When BaSn₃O₄ (Cm) (with the lattice vectors of PbSn₃O₄) is calculated with LDA, the computed minimum direct energy gap is 0.950 eV.

We ran PBEsol on zinc telluride (P6₃mc) (under uniaxial strain of +1% in the [0001] direction) and found that its V/N is 27.9 Å3/atom. As measured, unstrained ZnTe (F-43m) has a volume of 28.08 Å³/atom (diffraction).

We ran LDA on vanadium dioxide(B) (under uniaxial strain of -3% in the [100] direction) and found that its near-Fermi-level density of states (DOS, window half-width ≈ 0.4 eV) is 0.513 states/eV per atom, its spin polarisation near the Fermi level is 51.19 % and its maximum local spin moment is 0.770 Bohr magnetons.

We ran PET-OMat-S (machine-learned potential) on Li₅InN₂Te (P4/mmm) and found that its minimum optical phonon frequency ω_min at the Γ point (imaginary modes negative) is 100.3 cm^-1.

When SnBiVTe₄ (R3m) is calculated with PBEsol, the magnetic moment per atom is 0.30 μB per atom.

We ran PET-MAD-S 1.6 (machine-learned potential) on cubic perovskite SrNbO₃ and found that its arithmetic mean of the Voigt and Reuss shear moduli is 85.51 GPa, its polycrystalline Young's modulus (Hill) is 221.4 GPa, its elastic stiffness constant C11 is 362.4 GPa, its elastic stiffness constant C12 is 88.44 GPa, its elastic stiffness constant C44 is 61.77 GPa and its Poisson's ratio νH in the Hill approximation is 0.295.

We ran r²SCAN on YGaAl2N4 (Pmmm) (on the lattice of YScAl2N4) and found that its computed band gap Eg is 2.11 eV.

We ran PET-OMAD-S+D3(BJ) (machine-learned potential) on HgZn5Se3Te3 (P3m1) (remark: without LO-TO splitting) and found that its ω_max(Γ) is 238 cm^-1.

When A15 Nb₃Ga is calculated with WC, the near-Fermi-level density of states (DOS, window half-width ≈ 0.2 eV) is 1.563 states/eV per atom.

When Hf₂VWMn₄ (R-3m) is calculated with r²SCAN (remark: doubtful), the near-Fermi-level density of states (DOS, window half-width ≈ 0.2 eV) is 0.438 states/eV per atom, the spin polarisation near the Fermi level is -57.43 % and the maximum local spin moment is 0.988 Bohr magnetons.

We ran PBEsol on In5P2As3 (Cm) and found that its ρ_calc is 5.280 g cm⁻³, its ⟨dNN⟩ is 2.583 Å, its a is 14.08 Å, its b-axis length is 4.247 Å, its unit-cell edge length c is 10.40 Å and its angle β between the conventional lattice vectors a and c is 119.5 deg.

When ZrPtSe₄ (P2/c) (-1% biaxial strain parallel to (100)) is calculated with PBE+D3(BJ), the energy difference ΔE with respect to the unstrained lattice is 1.531 meV atom⁻¹ and the ⟨σ∥⟩ (tension positive) is -1.099 GPa.

When Ba2TiSnO6 (P4/mmm) (+3% biaxial strain in the (001) plane, other dimensions held) is calculated with PBEsol, the conduction-band effective mass is 0.28 m0.

When Mo₃ReS₈ (Imm2) (+0.5% biaxial strain parallel to (010)) is calculated with PBEsol, the near-Fermi-level density of states (DOS, window half-width ≈ 0.4 eV) is 0.245 states/eV per atom.

We ran PW91 on CuPt-ordered InGaAs₂ and found that its computed band gap Eg is 0.00 eV. In the lab, Ga0.5In0.5As (alloy, F-43m) shows a band gap of 0.72 eV (polycrystal, 300 K, direct, n = 5e16 to 2.5e18 cm-3, photoconductivity).

When MgIn2H8 (P-3m1) is calculated with PBEsol, the mh* (harmonic average over directions) is 1.123 m0.

When rhenium hexachloride (R-3) (under uniaxial strain of -3% in the [0001] direction) is calculated with r2SCAN+rVV10, the near-Fermi-level density of states (DOS, window half-width ≈ 0.2 eV) is 0.486 states/eV per atom, the spin polarisation near the Fermi level is 99.90 %, the maximum local spin moment is 0.931 Bohr magnetons, the energy difference ΔE with respect to the unstrained lattice is 3.225 meV atom⁻¹ and the applied uniaxial stress (σ > 0 for tension) is -1.373 GPa.

When W₂NbCrN₄ (P3m1) is calculated with PET-OMat-S (machine-learned potential), the bulk modulus B0 is 305 GPa.

When carbon dioxide (P3₂21) (under 10 GPa pressure) is calculated with PBEsol, the a is 3.954 Å, the unit-cell edge length c is 4.547 Å, the ρ_calc is 3.562 g cm⁻³, the ⟨dNN⟩ is 1.382 Å, the shortest center-to-vertex distance in the C coordination polyhedron is 1.382 Å and the maximum first-shell C–neighbour separation r_max is 1.390 Å. Experimentally, CO2 (solid, Pa-3) at ambient pressure has a density of 1595.2 kg/m³ (173.15 K, solid at equilibrium with its vapour).

When B2 LuHg is calculated with PBE (remark: without LO-TO splitting), the ω_max(Γ) is 79 cm^-1.

When SrPt2As2 (P4/nmm) is calculated with LDA (remark: doubtful), the near-Fermi-level density of states (DOS, window half-width ≈ 0.2 eV) is 0.617 states/eV per atom.

We ran r²SCAN on Ta₃NbN₄O₄ (Cm) and found that its a is 13.07 Å, its b-axis length is 3.862 Å, its unit-cell edge length c is 6.741 Å, its ρ_calc is 7.742 g cm⁻³, its ⟨dNN⟩ is 1.944 Å and its angle β between the conventional lattice vectors a and c is 107.7 deg.

We ran PBE+D3(BJ) on demicheleite-(Br) (bismuth sulfobromide) (+2% biaxial strain parallel to (010)) and found that its maximum first-shell Bi–neighbour separation r_max is 3.039 Å.

We ran PBE+D3(BJ) on Cd₂SnZnO₄ (Pmm2) and found that its V/N is 15.6 Å3/atom.